Simulation summary

formula & space group & system & method & remark & result & experiment \\
\hline
PbCuLa & P63mc, no. 186 & - & HSE06 & - & ΔHf -0.59 eV atom⁻¹ & - \\
BiHfCa2O6 & P21/c, no. 14 & - & mBEEF & doubtful: it includes the strain energy of another functional's geometry & ΔHf -2.79 eV atom⁻¹ & - \\
Ir3FeTa4 & I4/mmm, no. 139 & - & r2SCAN-L & - & density of states within about 0.2 eV of the Fermi energy 0.885 states/eV per atom & - \\
SrSbO3 & C2/m & - & PBEsol & - & effective mass of electrons 0.34 m0 & - \\
In2Cu4TiSc & P4/mmm, no. 123 & P4/mmm order with 67% unlike pairs & SevenNet-l3i5 (machine-learned potential) & - & E_rel (reference: P4/mmm ordering, 100% unlike pairs) 158.7 meV atom⁻¹ & - \\
Sn2GePb & I-42d & - & PBEsol & - & mean atomic volume 32.9 Å³ per atom & - \\
CdGdAsO & P4/nmm, no. 129 & -2.4% biaxial strain in the (001) plane & PBEsol & - & εzz (z normal to the (001) plane) 2.137 % & - \\
NaRhS2 & R-3m & - & HSE06 & - & calculated VBM–CBM gap 2.00 eV & - \\
Ba2AuO2F & R-3m & - & r2SCAN & - & calculated lowest direct bandgap 2.559 eV & - \\
CuSrSeF & P4/nmm, no. 129 & -1.5% biaxial strain in the (001) plane & PBEsol & - & mean atomic volume 17.4 Å³ per atom & unstrained CuSrSeF (P4/nmm): volume = 18.25 Å³/atom (diffraction) \\
Mn5Si2Al & I4/mmm, no. 139 & - & PBEsol & without LO-TO splitting & top zone-centre optical mode 392 cm^-1 & - \\
RhCaP & P42/mmc, no. 131 & - & PBEsol & - & density of states within about 0.2 eV of the Fermi energy 0.573 states/eV per atom & - \\
ordered Ba0.5Ca0.5NbO3 & P4/mmm, no. 123 & - & MS2 & doubtful: it includes the strain energy of another functional's geometry & ΔHf -2.97 eV atom⁻¹ & - \\
NiFe3 & P2/m, no. 10 & - & r2SCAN & - & density of states within about 0.2 eV of the Fermi energy 0.588 states/eV per atom; ⟨vF⟩ 4.150 10⁵ m/s; electron spin polarization in an energy window around EF -56.82 %; highest spin moment of any atom 2.805 Bohr magnetons & - \\
Mn2VGe & P4/mmm, no. 123 & +1.2% biaxial strain in the (100) plane & OFR2 & doubtful & density of states within about 0.2 eV of the Fermi energy 0.523 states/eV per atom; ⟨vF⟩ 2.565 10⁵ m/s; electron spin polarization in an energy window around EF -91.71 %; highest spin moment of any atom 0.862 Bohr magnetons; E_strain 4.016 meV atom⁻¹; average of the two in-plane principal stresses (tension taken as positive) 4.964 GPa & - \\
Pd4NiSe & C2/m, no. 12 & - & HSE06 & doubtful: it includes the strain energy of another functional's geometry & ΔHf -0.09 eV atom⁻¹ & - \\
Te2Se & P63mc, no. 186 & -1.5% uniaxial strain along [0001] & HSE06+D3 & - & mean atomic volume 29.8 Å³ per atom & - \\
SnCd3Se3Te & Amm2, no. 38 & - & LDA & - & density of states within about 0.2 eV of the Fermi energy 0.181 states/eV per atom & - \\
BiSnY4S2 & P2/m, no. 10 & - & PBEsol & - & mean atomic volume 24.7 Å³ per atom & - \\
VBaBr6 & R-3, no. 148 & - & GAM & doubtful: it relaxed to a cell whose proportions differ from the given one's by over 8% & density of states within about 0.2 eV of the Fermi energy 0.785 states/eV per atom; electron spin polarization in an energy window around EF 99.77 %; highest spin moment of any atom 1.481 Bohr magnetons & - \\
Ni4Ir4Fe & I4/mmm, no. 139 & - & PET-OMat-S (machine-learned potential) & - & GH 114.8 GPa; Young's modulus (Voigt–Reuss–Hill average) 295.1 GPa; c11 408.5 GPa; c12 122.9 GPa; c13 172.1 GPa; c33 317.9 GPa & - \\
Co7Ag & P-6m2, no. 187 & - & PBEsol & - & density of states within about 0.2 eV of the Fermi energy 0.731 states/eV per atom; electron spin polarization in an energy window around EF -57.53 %; highest spin moment of any atom 1.690 Bohr magnetons & - \\
InGaB5Sb7 & R3m & - & PBEsol & - & density of states within about 0.4 eV of the Fermi energy 0.213 states/eV per atom & - \\
Ru3V5 & P4/mmm, no. 123 & +2.25% biaxial strain in the (001) plane & r2SCAN & - & mean atomic volume 13.6 Å³ per atom & - \\